Computed values

According to r2SCAN+U, Tl3CrF6 (Fm-3m) has a max. atomic moment of 2.41 μB, a net magnetization of 0.00 T and a ferromagnetic stabilization energy relative to the lowest competing magnetic order of -1 meV per magnetic atom. According to r2SCAN+rVV10, CmBO3 (P21/m) has a max. atomic moment of 6.41 μB, a net magnetization of 0.00 T and a ferromagnetic stabilization energy relative to the lowest competing magnetic order of -5 meV per magnetic atom. At the r²SCAN level, CsPdF4 (Imma) shows a max. atomic moment of 0.43 μB and a net magnetization of 0.00 T. According to r2SCAN+U, Al3CrO6 (P-1) has a max. atomic moment of 2.40 μB, a net magnetization of 0.00 T and a ferromagnetic stabilization energy relative to the lowest competing magnetic order of -31 meV per magnetic atom. According to r2SCAN+U+rVV10, FeO(OH)·H2O (Cm) has a max. atomic moment of 3.83 μB, a net magnetization of 0.00 T and a ferromagnetic stabilization energy relative to the lowest competing magnetic order of -173 meV per magnetic atom. At the r2SCAN+U level, MgNiF5 (P-1) shows a max. atomic moment of 2.20 μB, a net magnetization of 0.00 T and a ferromagnetic stabilization energy relative to the lowest competing magnetic order of -3 meV per magnetic atom. At the r2SCAN+rVV10 level, CoNb2S4 (Pc) shows a max. atomic moment of 1.89 μB, a net magnetization of 0.00 T, an absolute value of the spin polarization at EF of 0.0 % and a ferromagnetic stabilization energy relative to the lowest competing magnetic order of -55 meV per magnetic atom. According to r²SCAN, Li5Co3Mn2O10 (C2) has a max. atomic moment of 2.59 μB, a net magnetization of 0.00 T and a ferromagnetic stabilization energy relative to the lowest competing magnetic order of -8 meV per magnetic atom. According to r2SCAN+U, NbMoF8 (Cmmm) has a max. atomic moment of 1.59 μB, a net magnetization of 0.00 T and a ferromagnetic stabilization energy relative to the lowest competing magnetic order of -6 meV per magnetic atom. According to r2SCAN+U, CdNiCo3O8 (R-3m) (remark: the magnetic order is undecided) has a max. atomic moment of 1.61 μB, a net magnetization of 0.08 T and a ferromagnetic stabilization energy relative to the lowest competing magnetic order of -39 meV per magnetic atom. According to r2SCAN+U, Cs2VF5 (P4/mmm) has a max. atomic moment of 1.52 μB, a net magnetization of 0.00 T and a ferromagnetic stabilization energy relative to the lowest competing magnetic order of -10 meV per magnetic atom. According to r2SCAN+U, KMnCl3 (R-3c) has a max. atomic moment of 4.48 μB, a net magnetization of 0.00 T and a ferromagnetic stabilization energy relative to the lowest competing magnetic order of -35 meV per magnetic atom. As measured, KMnCl3 (orthorhombic, Pnma) has an ordered moment of 3.78 μB (for Mn, 1.4 K). At the PBE level, Fe2NiGa (P42/mmc) shows a max. atomic moment of 2.45 μB, a net magnetization of 1.22 T, an absolute value of the spin polarization at EF of 74 % and a ferromagnetic stabilization energy relative to the lowest competing magnetic order of 84 meV per magnetic atom. In experiments on Fe2NiGa (inverse Heusler, Hg2CuTi type, F-43m), the saturation moment per atom is 1.222 μB (SQUID magnetometry). According to r2SCAN+U, MnOF2 (I4/mcm) has a max. atomic moment of 2.87 μB, a net magnetization of 0.68 T, an absolute value of the spin polarization at EF of 100 % and a ferromagnetic stabilization energy relative to the lowest competing magnetic order of 110.7 meV per magnetic atom. According to PBE, NaMn3O6 (P1) has a max. atomic moment of 3.63 μB, a net magnetization of 0.52 T and a ferromagnetic stabilization energy relative to the lowest competing magnetic order of -54.7 meV per magnetic atom. At the PBE level, EuIr4B4 (P42/n) shows a max. atomic moment of 6.56 μB, a net magnetization of 0.65 T, an absolute value of the spin polarization at EF of 39 % and a ferromagnetic stabilization energy relative to the lowest competing magnetic order of 1 meV per magnetic atom.